formula; symmetry; system; method; volume [Å^3/atom]; experiment
SnSi2; I-4m2; -; GFN1-xTB (tight binding); 25.1; -
H2CdO2; P-3m1; -1% biaxial strain in the (0001) plane; PET-OMAD-S+D3(BJ) (machine-learned potential); 9.3; unstrained H2CdO2 (Cm): volume = 9.85 Å³/atom (diffraction)